Computed values

r2SCAN gives MgCdZn2S4 (Amm2) (+2.4% biaxial strain in the (010) plane) a cell parameter a of 4.019 Å, a length of lattice vector b of 7.702 Å, a c of 11.53 Å, a mass density of 3.681 g/cm^3, a mean nearest-neighbour (NN) spacing of 2.401 Å and a shortest bond length from Cd to its first coordination sphere of 2.537 Å.

PBE predicts that LaPdGa6 (P4/mmm) (-2.4% biaxial strain in the (110) plane) has a mean atomic volume of 19.3 Å³ per atom.

PET-MAD-S 1.6 (machine-learned potential) gives rock-salt MgS (Fm-3m) a B0 of 82 GPa. As measured, it has a bulk modulus of 78.9 GPa (powder, high-pressure equation of state).

PBEsol predicts that yttrium orthoaluminate (R32) has an E_form of -3.18 eV atom⁻¹. In experiments on YAlO3 (perovskite, Pnma), the formation enthalpy is -1813.4 kJ/mol (298 K).

LDA gives SbAlPAs (R3m) a mass density of 4.085 g/cm^3, a mean nearest-neighbour (NN) spacing of 2.456 Å, a cell parameter a of 3.863 Å, a c of 24.03 Å and an average Sb-site bond length (4 nearest neighbors) of 2.856 Å.

WC predicts that PdNiGeSi (Pm) has a mean atomic volume of 14.0 Å³ per atom.

PBEsol gives CuPt-ordered Ga2AsSb (remark: doubtful) a DOS near EF (about ±0.2 eV) of 0.023 states/eV per atom.

r2SCAN gives InCu7O4 (C2/m) an electron band mass of 0.21 m0.

HSE06 predicts that a 2D form of HfZrTe2Se2 (remark: doubtful: the step to a band edge, which was taken from another method's bands, may not hold here) has an ionization potential (IP) of 5.02 eV.

PET-OMAD-S (machine-learned potential) gives In3GaP2As2 (Pmm2) a mean atomic volume of 25.4 Å³ per atom.

PBE predicts that Sn2GeSi5 (Pmm2) has a B0 of 66 GPa.

PBE gives titanium orthosilicate (P21) (on the lattice of GeSiO4) an electron band mass of 4.18 m0.

LDA predicts that TiSi3C4 (P3m1) (-3% uniaxial strain along [11-20]) has an electron band mass of 0.45 m0.

r2SCAN predicts that a 2D form of TaTeSe has an E_form of -0.63 eV atom⁻¹.

LDA predicts that CdZnSn2O6 (R3) (-1.5% biaxial strain in the (10-10) plane) has an electron band mass of 0.19 m0.

HSE06@PBE gives WMoO6 (Pmm2) (+3% uniaxial strain along [100], other dimensions held) a computed energy gap of 1.77 eV.

HSE06 gives indium(I) bromide (Pm-3m) a computed direct gap Eg,dir of 1.644 eV. Experiment gives InBr (Cmcm) a smallest direct gap of 2.33 eV (2 K, polarised reflection).

PBE gives delta-AuSn (P63/mmc) (+3% biaxial strain in the (10-10) plane, other dimensions held) a DOS near EF (about ±0.2 eV) of 0.346 states/eV per atom and a Fermi-surface average of vF of 11.01 10⁵ m/s.

PBEsol gives Ag5FBr4 (I4/mmm) (at 1.5 GPa) a cell parameter a of 9.024 Å, a c of 5.398 Å, a mass density of 6.634 g/cm^3, a mean nearest-neighbour (NN) spacing of 2.530 Å, a shortest bond length from Br to its first coordination sphere of 2.666 Å and a maximum first-shell Br–neighbour separation r_max of 2.809 Å.

HSE06@PBE predicts that a 2D form of HfZrS4 has a computed energy gap of 2.20 eV.

PBEsol predicts that RuAsP (Pmn21) has an E_form of -0.55 eV atom⁻¹.

GFN1-xTB (tight binding) predicts that Bi2Te2Se (R3m) (-0.8% uniaxial strain along [1-100]) has a mean atomic volume of 28.8 Å³ per atom.

PBE predicts that VTaO4 (R-3m) has a maximum local spin moment of 1.902 μ_B and a directionally averaged hole effective mass (harmonic mean) of 2.342 m0.

PBE predicts that zinc telluride (F-43m) (-3% biaxial strain in the (110) plane, other dimensions held) (remark: doubtful) has an orientationally averaged electronic relative permittivity εr,∞ of 8.876. When unstrained ZnTe (F-43m) is measured, the electronic permittivity is 7.4.